Calculated properties

Q: What does r2SCAN+U give for monoclinic Ca₅V₂O₁₀ (space group P2₁/c, No. 14)?
A: The volume is 15.1 Å3/atom.

Task: estimate the HSE06 result for rhombohedral iridium(III) sulfate (space group R-3, No. 148).
Answer: volume 12.7 Å3/atom

Q: What does r2SCAN+rVV10 give for trigonal Sb₃AsTe₂ (space group P-3m1, No. 164)?
A: The volume is 30.1 Å3/atom.

Task: estimate the r²SCAN result for orthorhombic TaCrB₂ (space group Cmcm, No. 63).
Answer: volume 9.8 Å3/atom

Q: What does r²SCAN give for Sr2C3 (space group I-43d)?
A: The volume is 18.2 Å3/atom.

Q: What does r²SCAN give for hexagonal Nb₅Si₂N₈ (space group P-6m2, No. 187)?
A: The volume is 11.2 Å3/atom.

Task: estimate the r²SCAN result for cubic ScTaC₂ (space group Fd-3m, No. 227).
Answer: volume 11.7 Å3/atom

Q: What does HSE06 give for rhombohedral Si₃C₂N₆ (space group R-3c, No. 167)?
A: The volume is 8.8 Å3/atom.

Task: estimate the r²SCAN result for triclinic GdZr₇O₁₅F (space group P1, No. 1).
Answer: volume 12.2 Å3/atom

Q: What does r²SCAN give for orthorhombic Pt₅Ga₃ (space group Pmmm, No. 47)?
A: The volume is 14.9 Å3/atom.
When Pt5Ga3 (Cmmm) is measured, the volume is 14.74 Å³/atom (diffraction).

Task: estimate the r²SCAN result for PdHg3 (space group Cmcm).
Answer: volume 22.1 Å3/atom

Q: What does r²SCAN give for monoclinic silver tellurite (space group P2₁/c, No. 14)?
A: The volume is 15.3 Å3/atom.
Experimentally, it has a volume of 15.13 Å³/atom (diffraction).

Task: estimate the r²SCAN result for tetragonal Li₂PoO₄ (space group P4₁22, No. 91).
Answer: volume 11.7 Å3/atom

Q: What does r²SCAN give for trigonal MnTi₆C₃O₆ (space group P-31m, No. 162)?
A: The volume is 11.0 Å3/atom.

Task: estimate the r2SCAN+rVV10 result for β-copper(I) chloride.
Answer: volume 18.8 Å3/atom
In experiments on it, the volume is 21.25 Å³/atom (diffraction).

Q: What does r²SCAN give for TiO2 (space group Fmm2)?
A: The volume is 11.9 Å3/atom.
Experimentally, TiO2 (P42/mnm) has a volume of 10.41 Å³/atom (diffraction).